First-principles data

According to DFT (PBEsol), C replacing N (site 5 of 6) in trigonal Ga5AlN6 (space group P3m1) (1 in 24) has a calculated widest band gap in the vicinity of the Fermi level of 1.851 eV and a calculated energy gap between occupied and unoccupied states of 0.000 eV.
At the r2SCAN+D3(BJ) level, a neutral Al antisite on the Ga site in orthorhombic GaAl3As4 (space group Amm2) (64-atom cell) shows a calculated widest band gap in the vicinity of the Fermi level of 1.627 eV and a calculated energy gap between occupied and unoccupied states of 1.627 eV. As measured, undoped Ga0.25Al0.75As (alloy, F-43m) has a band gap of 2.0 eV (300 K, indirect, Schottky barrier photoresponse).
According to PBE0@PBE, matlockite (PbFCl) (space group P4/nmm) has a calculated widest band gap in the vicinity of the Fermi level of 5.206 eV and a calculated energy gap between occupied and unoccupied states of 5.206 eV. As measured, PbFCl (P4/nmm) has a band gap of 5.2 eV (single crystal, reflection spectroscopy).
According to HSE06@PBE, monoclinic niobium(IV) chloride (space group C2/m) has a calculated widest band gap in the vicinity of the Fermi level of 1.885 eV and a calculated energy gap between occupied and unoccupied states of 1.885 eV.
At the WC level, orthorhombic W3MoSe8 (space group Pmm2) shows a calculated widest band gap in the vicinity of the Fermi level of 0.813 eV and a calculated energy gap between occupied and unoccupied states of 0.813 eV.
At the vdW-DF-C09 level, Pb substituting for Tl in Tl2CdGeTe4 (space group I-42m) (12.5% Pb) shows a calculated widest band gap in the vicinity of the Fermi level of 0.221 eV and a calculated energy gap between occupied and unoccupied states of 0.000 eV.
According to HSE06 hybrid DFT, La replacing Ba (next to 3 S and 3 Se) in hexagonal Ba3S2Se (space group P-6m2) (16.7% La) (remark: doubtful: the moment doesn't fit the electron count, so bands are partly filled on this k-mesh) has a calculated widest band gap in the vicinity of the Fermi level of 1.992 eV, a calculated energy gap between occupied and unoccupied states of 0.000 eV, a total spin moment m_s of the cell of 0.625 μB and a maximum local spin moment of 0.160 μB.
At the DFT (PBE) level, a neutral O-site vacancy in tetragonal CsAgO (space group I4/mmm) (36-atom cell) shows a calculated widest band gap in the vicinity of the Fermi level of 1.354 eV and a calculated energy gap between occupied and unoccupied states of 1.354 eV.
According to DFT (PBE), Al substituting for Mg (site 3 of 3) in Mg5Zn2O7 (space group R-3m) (6.67% Al) has a calculated widest band gap in the vicinity of the Fermi level of 2.831 eV and a calculated energy gap between occupied and unoccupied states of 0.000 eV.
At the DFT (PBE) level, a neutral Na antisite on the Br site in rhombohedral Na2ClBr (space group R-3m) (28-atom cell) shows a calculated widest band gap in the vicinity of the Fermi level of 3.326 eV and a calculated energy gap between occupied and unoccupied states of 1.559 eV.
At the HSE06 hybrid DFT level, rhombohedral GaAlO3 (space group R32) shows a calculated widest band gap in the vicinity of the Fermi level of 5.942 eV and a calculated energy gap between occupied and unoccupied states of 5.942 eV. In experiments on GaAlO3 (alloy, R-3c), the band gap is 6.45 eV (film, XPS energy-loss onset).
According to DFT (PBE), a neutral Si-on-C antisite (site 2 of 6) in PbSi5C6 (space group P3m1) (36-atom cell) has a calculated widest band gap in the vicinity of the Fermi level of 0.224 eV and a calculated energy gap between occupied and unoccupied states of 0.224 eV.
At the vdW-DF-C09 level, Pb replacing Na in cubic Na2PtH6 (space group Fm-3m) (1 in 8) shows a calculated widest band gap in the vicinity of the Fermi level of 2.504 eV and a calculated energy gap between occupied and unoccupied states of 0.000 eV.
According to DFT (PBE), Cl replacing Br in PbFCl-type gadolinium oxide bromide (1 in 8) has a calculated widest band gap in the vicinity of the Fermi level of 2.969 eV and a calculated energy gap between occupied and unoccupied states of 2.969 eV.
According to DFT (PBE), a neutral Al-site vacancy in rhombohedral ScGa2AlO6 (space group R3) (40-atom cell) has a calculated widest band gap in the vicinity of the Fermi level of 3.817 eV and a calculated energy gap between occupied and unoccupied states of 0.000 eV.
According to DFT (PBE), a neutral Sb-site vacancy in a sheet of diantimony tritelluride (35-atom cell) has a calculated widest band gap in the vicinity of the Fermi level of 0.738 eV and a calculated energy gap between occupied and unoccupied states of 0.000 eV.